Relaxed structures from a DFT study of interstitial F in PbS (Fm-3m)

They can include metastable forms and reference structures, such as a clean host or a free molecule. Learned potentials proposed many of the starting structures, and made any amorphous part.

A periodic cell (FPb27S27, charge -1), relaxed in r2SCAN+rVV10:
55
Lattice="8.9129 0 -8.9129 0 8.9129 -8.9129 8.9129 8.9129 0" pbc="T T T"
S 11.747 11.724 -15
S 14.995 15.026 -14.995
S 8.918 8.912 -14.859
Pb 14.804 11.951 -14.802
Pb 11.939 14.786 -14.802
F 13.366 13.354 -13.369
S 8.88 5.938 -11.88
S 5.933 8.864 -11.894
Pb 8.908 8.906 -11.89
S 11.883 8.966 -11.884
Pb 5.95 11.871 -11.875
S 8.937 11.873 -11.887
Pb 11.929 11.948 -11.925
Pb 14.801 14.783 -11.938
S 15.001 11.723 -11.748
S 11.745 15.026 -11.745
Pb 5.954 2.962 -8.898
S 8.913 2.957 -8.914
Pb 2.965 5.948 -8.894
S 5.947 5.938 -8.948
Pb 8.914 5.933 -8.916
S 11.879 5.939 -8.882
S 2.968 8.912 -8.911
Pb 5.936 8.905 -8.918
S 8.912 8.91 -8.914
Pb 11.887 8.906 -8.91
S 14.856 8.911 -8.917
S 5.939 11.872 -8.893
Pb 8.909 11.879 -8.907
S 11.886 11.873 -8.935
S 8.912 14.854 -8.912
Pb 8.911 17.82 -8.914
Pb 8.903 2.963 -5.953
Pb 5.948 0.038 -5.949
S 5.91 3.026 -5.912
Pb 0.019 5.948 -5.946
S 3.002 5.897 -5.912
S 8.946 5.938 -5.948
Pb 5.94 5.956 -5.938
Pb 2.967 8.888 -5.948
Pb 8.914 8.906 -5.937
S 11.894 8.866 -5.933
S 5.943 8.97 -5.945
S 8.892 11.874 -5.939
Pb 11.874 11.87 -5.949
Pb 2.966 0.037 -2.965
Pb 0.018 2.962 -2.959
S 3.006 3.023 -3.006
Pb 2.976 5.95 -2.975
S 5.911 5.897 -3.003
Pb 8.894 5.947 -2.966
Pb 5.946 8.884 -2.967
S 8.912 8.912 -2.971
Pb 2.962 2.961 -0.014
Pb 5.947 5.948 -0.02

A periodic cell (FPb27S27, charge +1), relaxed in r2SCAN+rVV10:
55
Lattice="8.9129 0 -8.9129 0 8.9129 -8.9129 8.9129 8.9129 0" pbc="T T T"
F 11.427 12.504 -15.579
S 8.882 8.819 -14.94
Pb 6.042 8.86 -14.858
S 14.822 14.796 -14.893
Pb 11.921 14.861 -14.876
Pb 9.127 11.833 -14.777
Pb 14.809 11.819 -14.774
S 11.807 10.773 -13.723
S 11.859 9.339 -12.181
Pb 6.033 6.013 -11.857
S 8.88 6.005 -11.924
S 5.914 8.948 -11.919
Pb 8.91 9.002 -11.909
S 14.846 11.933 -11.884
S 8.879 11.959 -11.861
S 11.835 15.092 -11.947
Pb 8.914 3.03 -11.848
Pb 6.047 11.949 -11.816
Pb 12.02 12.279 -11.462
Pb 11.904 3.064 -8.974
S 5.896 5.936 -8.95
S 11.848 5.956 -9.001
S 2.944 8.897 -9.047
S 8.891 8.916 -8.993
S 14.833 8.911 -8.953
S 8.881 14.866 -8.959
S 8.865 2.966 -8.944
Pb 3.005 5.918 -8.882
Pb 8.947 5.946 -8.89
Pb 6.019 8.924 -8.917
Pb 17.817 8.917 -8.915
S 5.927 11.885 -8.937
Pb 5.992 14.866 -8.878
Pb 6.042 2.973 -8.82
Pb 11.906 8.926 -8.849
Pb 8.899 11.899 -8.833
S 11.826 11.852 -8.673
Pb 3.054 8.477 -6.267
S 11.841 8.774 -6.123
S 6.022 2.899 -5.957
S 2.912 5.637 -6
S 8.882 5.898 -5.981
S 5.908 8.818 -5.997
Pb 3.144 2.856 -5.855
Pb 6.061 5.874 -5.912
Pb 8.898 8.879 -5.937
S 8.695 11.82 -5.943
Pb 8.893 14.785 -5.91
Pb 3.008 0.074 -2.966
Pb 3.02 5.959 -2.984
S 5.902 5.974 -3.01
Pb 6.011 8.966 -2.966
S 8.878 8.964 -3.034
S 2.925 3.208 -2.939
Pb 8.919 6.005 -2.938

A periodic cell (FPb64S64, charge -1), relaxed in r2SCAN+rVV10:
129
Lattice="-11.8838 0 11.8838 0 11.8838 11.8838 -11.8838 11.8838 0" pbc="T T T"
Pb -0.002 0.004 0.003
Pb -2.967 2.971 0.003
Pb -5.927 5.93 0.022
Pb -8.927 8.931 0.02
Pb -2.967 0.003 2.969
Pb -5.947 2.982 2.978
S -2.968 2.973 2.97
Pb -0.001 2.971 2.969
Pb -8.912 5.943 2.971
S -5.946 5.95 3.023
Pb -2.977 5.952 2.978
Pb -11.875 8.909 2.978
S -8.907 8.91 3.023
S -11.884 11.888 2.97
Pb -8.905 11.88 2.98
Pb -5.925 0.025 5.926
Pb -8.914 2.974 5.94
S -5.944 3.027 5.946
Pb -2.977 2.982 5.949
Pb -11.883 5.943 5.942
S -8.942 5.916 5.911
Pb -0.02 5.93 5.928
Pb -5.947 5.955 5.949
S -3.022 5.951 5.947
Pb -14.834 8.93 5.927
S -11.831 8.911 5.947
Pb -8.905 8.909 5.948
S -5.911 8.947 5.912
S -8.907 11.835 5.946
S -14.832 11.909 5.941
Pb -11.873 11.88 5.948
S -11.903 14.836 5.941
Pb -8.928 14.836 5.926
Pb -8.928 0.024 8.929
Pb -11.875 2.982 8.906
S -8.908 3.028 8.909
Pb -5.939 2.974 8.915
Pb -14.832 5.93 8.927
S -5.909 5.915 8.943
Pb -2.97 5.943 8.912
S -11.829 5.95 8.908
Pb -8.904 5.955 8.906
S -14.883 8.908 8.904
Pb -11.88 8.916 8.914
S -8.941 8.947 8.943
Pb -5.947 8.909 8.906
S -3.022 8.911 8.908
Pb -0.019 8.931 8.928
S -5.945 11.835 8.908
S -17.832 11.859 8.905
Pb -14.869 11.873 8.91
S -11.885 11.892 8.917
Pb -8.913 11.886 8.914
Pb -2.979 11.88 8.907
Pb -5.925 14.836 8.929
S -14.851 14.854 8.916
Pb -11.869 14.873 8.909
S -8.905 14.887 8.906
S -11.852 17.839 8.904
S -8.906 5.95 11.831
S -5.945 8.911 11.831
S -11.883 2.973 11.885
Pb -8.905 2.982 11.877
S -14.831 5.945 11.906
Pb -5.941 5.943 11.884
Pb -11.875 5.952 11.877
S -17.834 8.908 11.855
Pb -14.868 8.914 11.87
S -11.887 8.92 11.888
Pb -8.913 8.916 11.882
Pb -2.976 8.909 11.877
S -20.796 11.909 11.905
Pb -17.827 11.874 11.868
S -14.855 11.886 11.883
Pb -11.882 11.885 11.883
S -8.915 11.892 11.887
Pb -5.947 11.88 11.875
S -2.968 11.888 11.885
S -5.939 14.836 11.904
S -17.821 14.854 11.886
Pb -14.856 14.859 11.882
S -11.881 14.86 11.883
Pb -8.908 14.873 11.87
S -14.848 17.825 11.889
Pb -11.869 17.832 11.87
S -8.902 17.839 11.854
S -11.904 20.801 11.905
S -11.905 5.945 14.833
Pb -8.925 5.929 14.834
Pb -5.926 8.93 14.835
S -5.939 11.909 14.834
S -20.796 14.836 14.835
S -11.887 17.825 14.85
S -14.832 20.801 14.834
Pb -17.823 8.916 14.857
S -14.849 8.92 14.851
Pb -11.868 8.914 14.87
S -8.902 8.908 14.884
S -17.821 11.892 14.851
Pb -14.855 11.884 14.856
S -11.881 11.886 14.857
Pb -8.909 11.874 14.871
Pb -17.828 14.873 14.869
S -14.854 14.859 14.856
Pb -11.881 14.859 14.857
S -8.915 14.854 14.853
S -17.833 17.839 14.884
Pb -14.868 17.832 14.87
S -20.949 17.676 17.671
S -17.671 20.953 17.672
Pb -14.856 8.917 17.825
S -11.853 8.908 17.835
Pb -17.823 11.887 17.824
S -14.85 11.892 17.822
Pb -11.866 11.874 17.829
S -8.904 11.859 17.834
S -17.831 14.886 17.833
Pb -14.867 14.873 17.83
S -11.884 14.854 17.823
S -14.882 17.839 17.835
Pb -17.879 17.885 17.882
Pb -20.741 20.747 17.881
F -19.311 19.314 19.313
Pb -20.743 17.883 20.745
Pb -17.879 20.747 20.743
S -11.904 11.909 20.798
S -14.833 14.836 20.798
S -17.669 17.676 20.951
S -20.949 20.954 20.951

A periodic cell (FPb27S27, charge -1), relaxed in HSE06:
55
Lattice="8.9129 0 -8.9129 0 8.9129 -8.9129 8.9129 8.9129 0" pbc="T T T"
S 11.73 11.707 -15.011
S 15.007 15.037 -15.007
S 8.916 8.91 -14.857
Pb 14.815 11.934 -14.814
Pb 11.926 14.799 -14.815
F 13.368 13.354 -13.371
S 8.877 5.938 -11.88
S 5.936 8.856 -11.891
Pb 8.913 8.908 -11.888
S 11.883 8.977 -11.884
S 8.942 11.874 -11.887
Pb 11.92 11.934 -11.917
Pb 14.814 14.798 -11.924
S 15.011 11.707 -11.734
S 11.731 15.039 -11.733
Pb 5.953 2.961 -8.905
S 8.912 2.962 -8.914
S 5.946 5.94 -8.949
Pb 8.913 5.936 -8.913
S 11.878 5.94 -8.879
Pb 2.966 5.951 -8.902
S 2.97 8.91 -8.911
Pb 5.938 8.911 -8.914
S 8.914 8.91 -8.914
Pb 11.888 8.909 -8.914
S 14.856 8.909 -8.916
S 5.941 11.875 -8.888
Pb 8.912 11.882 -8.912
S 11.886 11.876 -8.941
S 8.912 14.855 -8.914
Pb 8.912 17.82 -8.914
Pb 8.906 2.962 -5.953
Pb 2.964 8.899 -5.951
Pb 5.947 0.018 -5.948
Pb 2.974 2.973 -5.937
S 5.903 3.033 -5.907
S 3.013 5.885 -5.902
Pb 5.929 5.931 -5.927
S 8.948 5.94 -5.947
Pb 0.011 5.95 -5.947
Pb 8.912 8.911 -5.938
S 11.892 8.858 -5.936
S 5.943 8.975 -5.944
S 8.887 11.877 -5.942
Pb 2.966 0.02 -2.965
Pb 0.009 2.961 -2.961
S 3.013 3.035 -3.013
Pb 5.938 2.974 -2.974
Pb 2.985 5.932 -2.985
S 5.9 5.885 -3.012
Pb 8.902 5.95 -2.965
Pb 5.948 8.898 -2.964
S 8.911 8.91 -2.971
Pb 2.961 2.96 -0.007
Pb 5.947 5.95 -0.01

A periodic cell (FPb27S27, net moment 1 μB), relaxed in HSE06:
55
Lattice="8.9129 0 -8.9129 0 8.9129 -8.9129 8.9129 8.9129 0" pbc="T T T"
Pb 8.918 8.921 -17.821
S 11.744 11.706 -14.996
S 14.999 15.043 -15.003
S 8.913 8.904 -14.85
Pb 14.811 11.951 -14.806
Pb 11.929 14.782 -14.812
F 13.369 13.361 -13.368
Pb 8.923 2.979 -11.873
S 8.887 5.96 -11.881
S 5.939 8.876 -11.888
Pb 8.915 8.915 -11.884
S 11.885 8.947 -11.886
S 8.926 11.855 -11.886
Pb 11.93 11.949 -11.924
Pb 8.904 14.84 -11.879
Pb 14.811 14.784 -11.928
S 15 11.701 -11.743
S 11.734 15.043 -11.742
Pb 5.954 2.979 -8.903
S 8.913 2.955 -8.914
Pb 11.876 2.98 -8.922
Pb 8.914 5.918 -8.913
S 5.947 5.96 -8.941
S 11.878 5.96 -8.895
S 2.977 8.905 -8.913
Pb 5.943 8.915 -8.912
S 8.913 8.909 -8.915
Pb 11.882 8.913 -8.911
S 14.855 8.901 -8.918
S 5.942 11.855 -8.904
Pb 8.914 11.892 -8.907
S 11.888 11.858 -8.923
Pb 5.946 14.841 -8.921
Pb 11.876 14.84 -8.906
S 8.91 14.879 -8.917
Pb 8.903 2.979 -5.952
Pb 2.963 8.895 -5.951
Pb 8.92 14.84 -5.951
Pb 5.945 0.026 -5.949
Pb 2.974 2.984 -5.938
S 5.913 3.003 -5.916
S 3 5.916 -5.914
Pb 5.931 5.915 -5.937
S 8.933 5.959 -5.946
S 5.94 8.946 -5.941
Pb 8.915 8.915 -5.944
S 11.889 8.882 -5.939
S 8.905 11.858 -5.939
Pb 2.966 0.026 -2.967
S 3.001 3.004 -3.002
Pb 5.943 2.984 -2.971
Pb 2.976 5.916 -2.983
S 5.91 5.919 -3.005
Pb 5.949 8.9 -2.963
S 8.909 8.902 -2.972

A periodic cell (FPb27S27, charge +1), relaxed in HSE06:
55
Lattice="8.9129 0 -8.9129 0 8.9129 -8.9129 8.9129 8.9129 0" pbc="T T T"
F 11.425 12.509 -15.587
S 8.878 8.822 -14.937
Pb 6.05 8.862 -14.861
S 14.819 14.8 -14.893
Pb 9.117 11.841 -14.781
Pb 14.839 11.818 -14.767
S 11.79 10.767 -13.721
S 11.85 9.349 -12.177
Pb 6.034 6.012 -11.851
S 8.87 6.006 -11.927
Pb 3.02 8.95 -11.856
S 5.918 8.941 -11.919
Pb 8.902 9.004 -11.902
S 14.842 11.936 -11.886
S 8.879 11.952 -11.865
S 11.832 15.081 -11.944
Pb 8.906 3.035 -11.846
Pb 6.051 11.949 -11.811
Pb 12.02 12.262 -11.468
S 8.862 2.966 -8.95
Pb 11.904 3.085 -8.984
S 5.902 5.939 -8.951
S 11.851 5.963 -9.007
S 2.947 8.877 -9.037
S 8.889 8.913 -8.989
S 14.841 8.907 -8.954
S 8.878 14.861 -8.953
Pb 3.012 5.914 -8.87
Pb 8.952 5.941 -8.887
Pb 6.027 8.92 -8.922
Pb 17.813 8.911 -8.908
S 5.931 11.884 -8.943
Pb 6 14.86 -8.876
Pb 6.051 2.975 -8.823
Pb 11.912 8.931 -8.821
Pb 8.885 11.897 -8.835
S 11.824 11.855 -8.686
Pb 3.057 8.481 -6.254
S 11.833 8.776 -6.118
S 6.008 2.904 -5.96
S 2.911 5.659 -6.01
S 8.88 5.909 -5.983
Pb 11.917 5.969 -5.978
S 5.903 8.818 -6.005
Pb 3.148 2.886 -5.875
Pb 6.067 5.88 -5.913
Pb 8.889 8.88 -5.939
S 8.697 11.816 -5.943
Pb 8.884 14.79 -5.907
Pb 3.025 5.927 -2.979
S 5.909 5.975 -3.009
Pb 6.02 8.971 -2.969
S 8.88 8.959 -3.044
S 2.911 3.205 -2.948
Pb 8.924 5.999 -2.932

A periodic cell (FPb27S27, charge -1), relaxed in DD-RSH-CAM:
55
Lattice="8.9129 0 -8.9129 0 8.9129 -8.9129 8.9129 8.9129 0" pbc="T T T"
S 11.736 11.715 -15.003
S 14.998 15.034 -14.998
S 8.919 8.911 -14.856
Pb 14.803 11.953 -14.801
Pb 11.942 14.784 -14.798
F 13.366 13.352 -13.37
S 8.878 5.943 -11.877
S 5.939 8.858 -11.889
Pb 8.914 8.911 -11.885
S 11.883 8.973 -11.883
Pb 5.949 11.876 -11.884
S 8.938 11.872 -11.88
Pb 11.93 11.951 -11.927
Pb 14.797 14.78 -11.94
S 15.003 11.715 -11.738
S 11.738 15.031 -11.739
Pb 5.944 2.965 -8.902
S 8.912 2.961 -8.912
Pb 2.968 5.945 -8.906
S 5.948 5.942 -8.949
Pb 8.912 5.943 -8.912
S 11.876 5.943 -8.881
S 2.971 8.909 -8.908
Pb 5.941 8.909 -8.913
S 8.912 8.913 -8.914
Pb 11.883 8.91 -8.914
S 14.854 8.91 -8.92
S 5.948 11.871 -8.897
Pb 8.912 11.876 -8.912
S 11.879 11.873 -8.936
S 8.913 14.848 -8.916
Pb 8.912 17.815 -8.914
Pb 5.945 0.026 -5.947
S 5.906 3.027 -5.91
Pb 8.903 2.965 -5.943
Pb 0.008 5.945 -5.946
S 3.007 5.893 -5.91
Pb 5.938 5.94 -5.937
S 8.947 5.942 -5.948
Pb 2.969 8.899 -5.944
Pb 8.912 8.91 -5.942
S 11.889 8.862 -5.939
S 5.944 8.97 -5.944
S 8.895 11.873 -5.95
Pb 11.883 11.875 -5.947
Pb 2.967 0.022 -2.968
Pb 0.009 2.963 -2.968
S 3.012 3.027 -3.01
Pb 2.978 5.945 -2.978
S 5.909 5.895 -3.006
Pb 8.907 5.942 -2.969
Pb 5.942 8.899 -2.97
S 8.907 8.908 -2.973
Pb 2.97 2.963 -0.006
Pb 5.944 5.944 -0.006

A periodic cell (FPb27S27, net moment 1 μB), relaxed in DD-RSH-CAM:
55
Lattice="8.9129 0 -8.9129 0 8.9129 -8.9129 8.9129 8.9129 0" pbc="T T T"
Pb 8.917 8.92 -17.821
S 11.746 11.705 -14.994
S 14.997 15.044 -15.001
S 8.914 8.905 -14.851
Pb 14.802 11.961 -14.798
Pb 11.939 14.772 -14.803
F 13.369 13.36 -13.368
Pb 8.923 2.979 -11.874
S 8.881 5.961 -11.879
S 5.938 8.869 -11.889
Pb 8.915 8.915 -11.884
S 11.884 8.954 -11.886
S 8.931 11.854 -11.885
Pb 11.938 11.958 -11.932
Pb 8.904 14.84 -11.88
Pb 14.802 14.774 -11.937
S 14.998 11.701 -11.745
S 11.736 15.044 -11.744
Pb 5.953 2.979 -8.904
S 8.913 2.954 -8.914
Pb 11.877 2.98 -8.922
Pb 8.914 5.92 -8.913
S 5.948 5.961 -8.947
S 11.877 5.961 -8.889
S 2.977 8.905 -8.912
Pb 5.943 8.915 -8.912
S 8.913 8.909 -8.915
Pb 11.882 8.913 -8.911
S 14.855 8.902 -8.918
S 5.942 11.853 -8.899
Pb 8.914 11.891 -8.907
S 11.887 11.856 -8.928
Pb 5.945 14.84 -8.921
Pb 11.878 14.84 -8.906
S 8.91 14.88 -8.917
Pb 8.903 2.979 -5.951
Pb 8.92 14.84 -5.95
Pb 5.945 0.027 -5.948
Pb 2.972 2.98 -5.941
S 5.913 3.002 -5.916
S 2.999 5.916 -5.915
Pb 5.933 5.92 -5.939
S 8.939 5.96 -5.947
Pb 2.965 8.893 -5.949
Pb 8.915 8.915 -5.944
S 11.889 8.876 -5.939
S 5.94 8.953 -5.942
S 8.899 11.857 -5.94
Pb 2.966 0.028 -2.968
S 3.001 3.003 -3.002
Pb 5.946 2.979 -2.969
Pb 2.974 5.921 -2.98
S 5.911 5.919 -3.004
Pb 5.947 8.898 -2.964
S 8.909 8.902 -2.972

A periodic cell (FPb27S27, charge +1), relaxed in DD-RSH-CAM:
55
Lattice="8.9129 0 -8.9129 0 8.9129 -8.9129 8.9129 8.9129 0" pbc="T T T"
F 11.414 12.508 -15.592
S 8.882 8.822 -14.937
Pb 6.047 8.862 -14.86
S 14.818 14.8 -14.891
Pb 9.13 11.846 -14.79
Pb 14.832 11.818 -14.768
S 11.792 10.776 -13.728
S 11.854 9.365 -12.186
Pb 6.033 6.012 -11.851
S 8.872 6.008 -11.928
S 5.915 8.939 -11.916
Pb 3.018 8.965 -11.863
Pb 8.903 9.005 -11.905
S 14.842 11.935 -11.888
S 8.885 11.952 -11.869
S 11.832 15.09 -11.946
Pb 8.909 3.036 -11.849
Pb 6.048 11.948 -11.811
Pb 12.021 12.267 -11.462
S 8.862 2.968 -8.952
Pb 11.898 3.085 -8.962
S 5.9 5.94 -8.95
S 11.852 5.96 -9.002
S 2.95 8.877 -9.041
S 8.893 8.914 -8.99
S 14.84 8.906 -8.95
S 8.881 14.863 -8.953
Pb 3.011 5.915 -8.871
Pb 8.95 5.943 -8.889
Pb 6.027 8.921 -8.922
Pb 17.813 8.912 -8.91
S 5.931 11.885 -8.941
Pb 6.001 14.86 -8.875
Pb 6.048 2.974 -8.821
Pb 11.911 8.926 -8.83
Pb 8.885 11.897 -8.835
S 11.823 11.85 -8.681
Pb 3.052 8.476 -6.252
S 11.836 8.761 -6.126
S 6.013 2.903 -5.957
S 2.912 5.652 -6.006
S 8.883 5.911 -5.983
Pb 11.914 5.941 -5.981
S 5.898 8.817 -6.001
Pb 3.148 2.874 -5.864
Pb 6.065 5.878 -5.912
Pb 8.892 8.881 -5.942
S 8.698 11.816 -5.944
Pb 8.885 14.787 -5.908
Pb 3.023 5.94 -2.975
S 5.906 5.975 -3.007
Pb 6.018 8.971 -2.968
S 8.883 8.958 -3.045
S 2.912 3.212 -2.938
Pb 8.924 5.999 -2.934
